DFT results

WMoO5 [Amm2] by r2SCAN meta-GGA (remark: doubtful: it includes the strain energy of another functional's geometry) → formation enthalpy -2.2 eV/atom
monoclinic Pb6SeS5 [No. 12], (010) face, film 6.4 angstroms in thickness by DFT (PBE) → computed electronic band gap 0.0 eV
tetragonal Au4Cr [No. 87], (110) face, film 4.6 angstroms in thickness by DFT (PBE) → average nearest-neighbour interatomic distance 2.768 Å, geometric slab thickness excluding atomic radii 3.331 Å, shortest interatomic distance 2.753 Å
W2Ta3 [Fmmm], neutral O interstitial, 35-atom cell by r2SCAN meta-GGA → density of states N(E) averaged over approximately E_F ± 0.4 eV 0.696 states/eV per atom
hexagonal perovskite MgCsCl3, Ba incorporated on the Cs sublattice (Ba(Cs)), 1 out of 6 by DFT (PBE) (remark: doubtful: the moment doesn't fit the electron count, so bands are partly filled on this k-mesh) → total spin magnetic moment of the cell 0.747 μ_B, maximum atom-resolved spin moment 0.166 μ_B
monoclinic NbTaO5 [No. 6], N incorporated on the O sublattice (N(O)) (site 3 of 5), N doping level: 20% by DFT-LDA (remark: doubtful: the moment doesn't fit the electron count, so bands are partly filled on this k-mesh) → total spin magnetic moment of the cell 0.555 μ_B, maximum atom-resolved spin moment 0.319 μ_B
chalcopyrite SnBeP2 by SevenNet-0 (machine-learned potential) → formation enthalpy -0.3 eV/atom
Mo by DFT (PBE) → unit-cell edge length a 3.163 Å; vs experiment: a = 3.147 Å (bcc, 298 K)
Sn2Pt2S7Se [P3m1], neutral Sn interstitial, 36-atom cell by PBE+D3(BJ) → maximum host-atom displacement 0.521 Å
orthorhombic MoWO6 [No. 31] by rVV10 → effective mass of electrons 0.83 m_e
zinc blende SiGe by r2SCAN meta-GGA → polycrystalline shear modulus in the Voigt-Reuss-Hill approximation 63.87 GPa, E_VRH 153.0 GPa, elastic constant C11 148.8 GPa, elastic constant C12 52.02 GPa, elastic constant C44 76.89 GPa
hexagonal MoB2 [No. 194], neutral vacancy on the B sublattice (V(B)) (site 1 of 3), Mo-rich case, periodic cell with 48 atoms by PET-MAD-S 1.6 (machine-learned potential) → formation energy E_f 1.8 eV
rock-salt ScN [Fm-3m], neutral C interstitial, 32-atom cell, Sc-rich by DFT-LDA (remark: doubtful: it includes the strain energy of another functional's geometry) → formation energy E_f 4.9 eV
trigonal Cd2SeTe [No. 156], (11-20) face, film 6.7 angstroms in thickness by TPSS → electron affinity χ 3.7 eV
hexagonal Ag2O [No. 164], (10-11) face, film 12.1 angstroms in thickness by DFT (PBE) → work function 5.2 eV
B35 FeGe, (10-10) face, film 10.0 angstroms in thickness by DFT (PBE) → average nearest-neighbour interatomic distance 2.438 Å, geometric slab thickness excluding atomic radii 8.697 Å, shortest interatomic distance 2.380 Å
Ge by PET-OMat-S (machine-learned potential) → cell volume per atom 24 Å^3/atom; vs experiment: volume 22.64 Å³/atom (298 K, diffraction)
orthorhombic AlSc3N4 [No. 65], O incorporated on the N sublattice (O(N)) (next to 1 Al and 5 Sc), 1 out of 16 by SevenNet-l3i5 (machine-learned potential) → ΔE_sub -3.0 eV
pyrite-type CuSe2, (001) face, film 12.1 angstroms in thickness by DFT (PBE) → work function 4.9 eV
rhombohedral Zn3Cd2S3Se2 [No. 160], (11-20) face, film 5.9 angstroms in thickness by LAK (remark: doubtful: it includes the strain energy of another functional's geometry) → γ_surf 0.5 J m-2
orthorhombic Zn2Cd2SeS3 [No. 42] by DFT (PBEsol) → volumetric mass density 4.862 g/cc, average nearest-neighbour interatomic distance 2.397 Å, unit-cell edge length a 7.933 Å, unit-cell edge length b 7.987 Å, unit cell dimension c 11.45 Å, average nearest-neighbor distance around S (CN = 4) 2.430 Å
orthorhombic VCu3Se2S2 [No. 35] by DFT (PBE) (remark: doubtful) → mean electronic dielectric constant ε_∞ 7.651, long-wavelength refractive index n_∞ averaged over polarisation directions 2.766
CdZnCl4 [C2/m] by PBE+D3(BJ) → average interlayer spacing 5.804 Å
trigonal HgCd2S2Se [No. 156], neutral vacancy on the Se sublattice (V(Se)), biaxially strained by +1.6% in the (0001) plane (ordered-cell indices), supercell of 24 atoms by r2SCAN meta-GGA → computed largest energy gap near the Fermi level 1.335 eV, computed energy gap between occupied and unoccupied states 1.335 eV
cubic Ge3N4 [No. 220], In incorporated on the Ge sublattice (In(Ge)), 1 out of 12 by DFT (PBE) → ΔE_sub 2.0 eV
Fe [Fm-3m] by DFT (PBEsol) (remark: doubtful) → density of states N(E) averaged over approximately E_F ± 0.2 eV 1.638 states/eV per atom, mean Fermi speed 3.693 10⁵ m/s
hexagonal SnC [No. 186], (10-10) face, 12.3-Å-thick slab passivated with hydrogen by r2SCAN meta-GGA (remark: doubtful: it includes the strain energy of another functional's geometry) → excess energy per unit surface area vs. the bulk and free H2 molecules -0.122 J m-2
NbO [Pm-3m], neutral Nb vacancy, 24-atom cell by r2SCAN meta-GGA → density of states N(E) averaged over approximately E_F ± 0.4 eV 0.336 states/eV per atom
trigonal PtAsBr [No. 156] by DFT (PBEsol) (remark: doubtful) → density of states N(E) averaged over approximately E_F ± 0.2 eV 0.114 states/eV per atom
monoclinic TiSc2SiO7 [No. 8], (010) face, film 8.7 angstroms in thickness by WC (remark: doubtful: it includes the strain energy of another functional's geometry) → γ_surf 1.2 J m-2
Lu2Si4TaNbO16 [P-4m2], neutral O vacancy (site 1 of 4), 24-atom cell by DFT (PBE) → computed largest energy gap near the Fermi level 1.122 eV, computed energy gap between occupied and unoccupied states 0.944 eV
rhombohedral Bi, (11-20) face, film 6.9 angstroms in thickness by DFT (PBE) → ionization potential 4.4 eV